First-principles data

We ran DFT (r2SCAN) on PtSrGe3 (space group I4mm, no. 107) and found that its density of states within about 0.2 eV of the Fermi energy is 0.319 states/eV per atom.
We ran DFT-PBEsol on the (10-10) surface of Ca2CuAl3 (space group P63/mmc) (14.5 Å film) and found that its density of states within about 0.2 eV of the Fermi energy is 0.511 states/eV per atom.
When the (010) surface of CuZn3Ga (space group Cmcm) (11.5 Å film) is calculated with DFT (LDA) (remark: doubtful), the density of states within about 0.2 eV of the Fermi energy is 0.320 states/eV per atom.
We ran DFT (r2SCAN) on the (010) surface of Zr2ZnSi (space group Amm2) (9.5 Å film) and found that its density of states within about 0.2 eV of the Fermi energy is 0.752 states/eV per atom.
When a slab cut parallel to the (11-20) plane of PtGdP (≈10 Å thick, Gd → Y substitution at the outermost Gd sites) is calculated with PBEsol+U+D3(BJ), the density of states within about 0.2 eV of the Fermi energy is 0.362 states/eV per atom, the spin polarization near the Fermi level is -1.33 % and the maximum spin magnetic moment on a single atom is 7.103 μ_B.
When the (10-10) face of C14 LuMg2 (space group P6_3/mmc, no. 194) (15.4 Å thick film) is calculated with hybrid DFT (HSE06), the density of states within about 0.2 eV of the Fermi energy is 0.709 states/eV per atom.
When the (101) face of PtCoZr4 (space group P4/mcc, no. 124) (8.3 Å thick film) is calculated with hybrid DFT (HSE06), the density of states within about 0.2 eV of the Fermi energy is 0.737 states/eV per atom.
We ran DFT-PBEsol on the (110) face of Zn3Ca2Ge (space group Pmc2_1, no. 26) (3.8 Å thick film) and found that its density of states within about 0.2 eV of the Fermi energy is 0.935 states/eV per atom.
We ran WC on La3Zn2Sn2 (space group Immm) and found that its density of states within about 0.2 eV of the Fermi energy is 0.882 states/eV per atom.
When Sc2TeSe (space group P-6m2) is calculated with DFT (r2SCAN), the density of states within about 0.2 eV of the Fermi energy is 0.645 states/eV per atom and the average Fermi velocity is 3.042 10⁵ m/s.
We ran vdW-DF2 on Au3GeSb (space group P-1, no. 2) and found that its density of states within about 0.2 eV of the Fermi energy is 0.339 states/eV per atom.
When the (110) face of ZnLa2Ca (space group P4mm, no. 99) (12.9 Å thick film) is calculated with DFT (r2SCAN), the density of states within about 0.2 eV of the Fermi energy is 1.108 states/eV per atom.
When the (001) surface of Fe3Ni4 (space group Immm) (8.7 Å film) is calculated with DFT-PBEsol, the density of states within about 0.2 eV of the Fermi energy is 0.907 states/eV per atom, the spin polarization near the Fermi level is -60.50 % and the maximum spin magnetic moment on a single atom is 2.647 μ_B.
We ran HSE12 on the (010) face of PdY2Ge (space group Amm2, no. 38) (5.8 Å thick film) and found that its density of states within about 0.2 eV of the Fermi energy is 0.597 states/eV per atom.
We ran DFT-PBEsol on Zn2CaBaGe2 (space group P-3m1, no. 164) and found that its density of states within about 0.2 eV of the Fermi energy is 0.202 states/eV per atom, its G_H is 31.63 GPa, its polycrystalline Young's modulus (Hill) is 75.94 GPa, its elastic tensor component C11 is 122.3 GPa, its elastic tensor component C12 is 22.70 GPa and its elastic tensor component C13 is 33.73 GPa.
When a (10-10) film of MgScCu2 (about 11 Å thick (on the ordered crystal's own axes), with Pd for the outermost Cu) is calculated with HISS+SOC, the density of states within about 0.2 eV of the Fermi energy is 0.476 states/eV per atom.
We ran DFT-PBEsol on the (100) face of PdIrGe2 (space group Pmn2_1, no. 31) (5.4 Å thick film) and found that its density of states within about 0.2 eV of the Fermi energy is 0.421 states/eV per atom.
When the (010) face of V2TaN (space group C2/m, no. 12) (8.7 Å thick film) is calculated with TM, the density of states within about 0.2 eV of the Fermi energy is 0.755 states/eV per atom.
We ran DFT (r2SCAN) on the (001) face of NiEuSi2 (space group Cmcm, no. 63) (4.0 Å thick film) (remark: not the ground state) and found that its density of states within about 0.2 eV of the Fermi energy is 0.984 states/eV per atom, its spin polarization near the Fermi level is 42.76 % and its maximum spin magnetic moment on a single atom is 6.894 μ_B.
When an ultrathin sheet of alpha-RuI3 (space group R-3, no. 148) (layer count 1) is calculated with r2SCAN+rVV10, the density of states within about 0.2 eV of the Fermi energy is 1.372 states/eV per atom.
When the (110) face of InIr2W (space group P4/mmm, no. 123) (16.1 Å thick film) is calculated with DFT (r2SCAN), the density of states within about 0.2 eV of the Fermi energy is 0.481 states/eV per atom.
In the lab, PdCo (alloy, Fm-3m) shows an ordered moment of 2 μB (for Co, neutron diffuse scattering). We ran DFT (r2SCAN) on PdCo (space group P-3m1, no. 164) and found that its density of states within about 0.2 eV of the Fermi energy is 0.919 states/eV per atom, its spin polarization near the Fermi level is -60.53 % and its maximum spin magnetic moment on a single atom is 2.089 μ_B.
We ran rVV10 on an ultrathin sheet of VZr3Se8 (space group R-3m, no. 166) (layer count 1) and found that its density of states within about 0.2 eV of the Fermi energy is 0.458 states/eV per atom, its spin polarization near the Fermi level is 85.19 % and its maximum spin magnetic moment on a single atom is 1.277 μ_B.
When the (110) face of ordered Hf1.5Zr0.5Pd (space group P4mm, no. 99) (6.9 Å thick film) is calculated with DFT-PBEsol, the density of states within about 0.2 eV of the Fermi energy is 1.244 states/eV per atom.
We ran r2SCAN+rVV10 on the (100) face of Al2Ni2Y (space group I4/mmm, no. 139) (5.9 Å thick film) and found that its density of states within about 0.2 eV of the Fermi energy is 0.606 states/eV per atom.
We ran DFT (r2SCAN) on the (110) face of Zn4YSr3 (space group P4/mmm, no. 123) (10.6 Å thick film) and found that its density of states within about 0.2 eV of the Fermi energy is 0.819 states/eV per atom.
When Cu2NbZr3 (space group P4/mmm, no. 123) is calculated with DFT (r2SCAN), the density of states within about 0.2 eV of the Fermi energy is 1.178 states/eV per atom.
We ran PBEsol+D3(BJ)-ATM on a slab cut parallel to the (10-10) plane of RhSr6Sb2 (~8 Å thick, indexed on the ordered crystal's axes, outermost Sr replaced by Ba) and found that its density of states within about 0.2 eV of the Fermi energy is 0.609 states/eV per atom.
We ran vdW-DF3-opt1 on Heusler ScPd2In (space group Fm-3m) and found that its density of states within about 0.2 eV of the Fermi energy is 0.501 states/eV per atom and its average Fermi velocity is 6.346 10⁵ m/s.
When the (100) face of Rh7Nb3 (space group C2/m, no. 12) (20.6 Å thick film) is calculated with r2SCAN+D3(BJ)-ATM, the density of states within about 0.2 eV of the Fermi energy is 0.674 states/eV per atom.
We ran DFT (r2SCAN) on the (101) face of Al5Rh4Ir (space group P4/mmm, no. 123) (11.7 Å thick film) and found that its density of states within about 0.2 eV of the Fermi energy is 0.399 states/eV per atom.
When the (10-10) face of SnNiSc (space group P-62m, no. 189) (12.3 Å thick film) is calculated with hybrid DFT (HSE06), the density of states within about 0.2 eV of the Fermi energy is 0.480 states/eV per atom.